Ta5As4 (I4/m): theory against experiment

Volume. Experiment gives 18.29 Å³/atom (diffraction). Calculations give 18.75 Å³/atom with PET-OMat-S (machine-learned potential), 18.04 Å³/atom with PBEsol, 18.52 Å³/atom with r2SCAN, 18.31 Å³/atom with r2SCAN+rVV10, 18.72 Å³/atom with PBE, 18.05 Å³/atom with AM05 and 18.11 Å³/atom with PET-OMAD-S (machine-learned potential).

Lattice constant a. In the lab it is 9.797 Å (diffraction). Calculations give 9.901 Å with PBE and 9.787 Å with PBEsol.

Lattice constant c. In the lab it is 3.43 Å (diffraction). Calculations give 3.442 Å with PBE and 3.39 Å with PBEsol.